YScAu2Ga2 [C2/m] was studied in r2SCAN+D3(BJ)-ATM, where its mean atomic volume equals 19.3 Å³/atom.
Within PBEsol, AlB₂N₃ [No. 156] (remark: without LO-TO splitting) is found to have a maximum zone-center phonon frequency (no LO-TO splitting) of 1158 1/cm.
CoI3 [R-3] was studied in DD-r2SCANH, where its computed lowest direct bandgap equals 1.862 eV.
Within PBEsol, Ag₂CdZrTe₄ [No. 121] is found to have a lowest optical phonon frequency at Γ (imaginary shown as negative) of 25.70 1/cm.
Mg₂Hg₃Se₃Te₂ [No. 160] (+3% biaxial strain in the (0001) plane, other dimensions held) was studied in LDA, where its computed band gap equals 0.00 eV.
Cd3Hg2Se5 [I-4m2] (+1% uniaxial strain along [100]) was studied in MACE-MPA-0+D3(BJ) (machine-learned potential), where its lowest optical phonon frequency at Γ (imaginary shown as negative) equals 12.69 1/cm.
Within PET-OMat-S (machine-learned potential), Pb₇Ge₄Si [No. 156] is found to have a bulk elastic modulus of 34 GPa.
Mg₂BeHg₃Se₃Te₃ [No. 8] was studied in PET-MAD-S 1.6 (machine-learned potential), where its mean atomic volume equals 29.2 Å³/atom.
Within r2SCAN, MgCdHgTe3 [Cm] is found to have a ΔEf of -0.60 eV atom⁻¹.
Within HSE06, Ba2Mn3As2O2 [I-4m2] is found to have a ΔEf of -1.59 eV atom⁻¹.
SrZn₅ [No. 191] was studied in r2SCAN, where its lowest optical phonon frequency at Γ (imaginary shown as negative) equals 57.48 1/cm.
YAu₄In [No. 65] was studied in r2SCAN+SOC, where its ΔEf equals -0.57 eV atom⁻¹.
TaMn₃S₈ [No. 166] was studied in HSE06, where its net magnetic moment μ equals 0.83 μB/atom.
Within SevenNet-0 (machine-learned potential), TiNbCoSi2 [I-4m2] (at 7.5 GPa) is found to have a lowest optical phonon frequency at Γ (imaginary shown as negative) of 41.70 1/cm.
Within PBEsol, TaNb3Mo4 [Pmmm] is found to have a mean atomic volume of 16.3 Å³/atom.
Within PBEsol, CsRb₂Au₃P₂ [No. 166] is found to have a ΔEf of -0.49 eV atom⁻¹.
NiSi2 [Fm-3m] (+6.75% shear strain between [110] and [001]) was studied in MACE-MPA-0 (machine-learned potential), where its strain energy equals 10.80 meV/atom and its shear stress τ equals 3.801 GPa.
L12 Pt₃Sn [No. 221] was studied in PET-OMAD-S (machine-learned potential), where its mean atomic volume equals 16.0 Å³/atom. When it is measured, the volume is 16.00 Å³/atom (diffraction).
VGeAs [No. 107] (on the lattice of NbGeAs) was studied in optB88-vdW, where its near-Fermi-level density of states (DOS, window half-width ≈ 0.2 eV) equals 0.736 states/eV per atom and its avg. Fermi velocity vF equals 3.011 10⁵ m/s.
Within PBEsol, WNi₂ [No. 71] is found to have a bulk elastic modulus of 279 GPa.
PbTi4O9 [C2] (on the lattice of PbGe4O9) was studied in DD-PBE0, where its computed lowest direct bandgap equals 4.604 eV.
V₂Fe [No. 69] was studied in r2SCAN+rVV10 (remark: doubtful), where its net magnetic moment μ equals 0.28 μB/atom.
ScY₂AlO₆ [No. 12] was studied in LDA, where its mean atomic volume equals 10.9 Å³/atom.
Within rVV10, AuSH [P-1] (remark: doubtful: it relaxed to a cell whose proportions differ from the given one's by over 8%) is found to have a mean atomic volume of 19.4 Å³/atom.
GaSbO₄ (gallium antimonate) [No. 14] was studied in LDA, where its mean atomic volume equals 10.9 Å³/atom.
Ta8Al [I4/mmm] (+0.5% biaxial strain in the (001) plane) was studied in EAM (force field), where its mean atomic volume equals 18.2 Å³/atom.
Within r2SCAN+D3(BJ)+SOC, WPtCu [P4/nmm] is found to have a near-Fermi-level density of states (DOS, window half-width ≈ 0.2 eV) of 0.414 states/eV per atom.
MgZnO₂ [No. 59] was studied in vdW-DF-C09 (remark: doubtful: it includes the strain energy of another functional's geometry), where its ΔEf equals -2.29 eV atom⁻¹.
Within HSE06, Ru₃ZnSi₂ [No. 123] is found to have a near-Fermi-level density of states (DOS, window half-width ≈ 0.4 eV) of 0.366 states/eV per atom.
TaSi₄C₅ [No. 156] was studied in r2SCAN, where its near-Fermi-level density of states (DOS, window half-width ≈ 0.2 eV) equals 0.254 states/eV per atom.
TaTiRu₆ [No. 123] was studied in HISS+SOC, where its computed band gap equals 0.00 eV.
Within PBEsol, TlAsSe₂ [No. 160] (on the lattice of TlAsTe2) (remark: without LO-TO splitting) is found to have a maximum zone-center phonon frequency (no LO-TO splitting) of 180 1/cm.